Simulation summary

| crystal | symmetry | functional | result | expt. |
|---|---|---|---|---|
| 2H-ZnS | - | PET-MAD-S 1.6 (machine-learned potential) | c44 27.85 GPa | C44 = 29 GPa (single crystal, ultrasonic) |
| trigonal Co2 Cu1 Ge2 Mn1 | P-3m1 | PET-OMat-S (machine-learned potential) | c44 26.66 GPa | - |
| L12 Ni3Fe | - | r²SCAN | c44 143.2 GPa; maximum local spin moment 3.168 μ_B; Poisson's ratio (Voigt–Reuss–Hill average) 0.288; polycrystalline longitudinal sound velocity 6.259 km/s; speed of sound (shear waves, polycrystal) 3.416 km/s; Θ_D (elastic) 512.3 K | C44 = 123 GPa (rectangular parallelepiped resonance), ordered moment = 2.97 μB (Cu3Au type, for Fe, ordered, neutron diffraction); Ni3Fe (phase not stated): Debye temperature = 400 K (calorimetric, approximate value, specific heat) |
| InCuAl2O4 | P-6m2 | r²SCAN | c44 48.64 GPa; Poisson's ratio (Voigt–Reuss–Hill average) 0.274; polycrystalline longitudinal sound velocity 7.279 km/s; speed of sound (shear waves, polycrystal) 4.061 km/s; Θ_D (elastic) 608.6 K | - |
| Ta | Im-3m | SCAN | c44 58.11 GPa; Poisson's ratio (Voigt–Reuss–Hill average) 0.371; polycrystalline longitudinal sound velocity 4.124 km/s; speed of sound (shear waves, polycrystal) 1.869 km/s; Θ_D (elastic) 241.5 K | C44 = 81.8 GPa (single crystal, 298 K), Poisson's ratio = 0.35 (annealed), longitudinal speed of sound = 4.19 km/s (polycrystal, ambient reference value in a shock-compression study), transverse speed of sound = 2.031 km/s (298 K, quasi-isotropic), Debye temperature = 240 K (bcc) |
| tetragonal N8 Pb1 Si5 | I-4 | PET-MAD-S 1.6 (machine-learned potential) | c44 149.8 GPa | - |
| trigonal La5 O9 Y1 | P3m1 | SevenNet-0 (machine-learned potential) | c44 48.26 GPa; Poisson's ratio (Voigt–Reuss–Hill average) 0.400; polycrystalline longitudinal sound velocity 4.757 km/s; speed of sound (shear waves, polycrystal) 1.939 km/s; Θ_D (elastic) 258.4 K | - |
| trigonal Cd1 Hg2 Se1 Te2 | P3m1 | r²SCAN | c44 11.59 GPa; Poisson's ratio (Voigt–Reuss–Hill average) 0.358; polycrystalline longitudinal sound velocity 2.934 km/s; speed of sound (shear waves, polycrystal) 1.380 km/s; Θ_D (elastic) 143.5 K | - |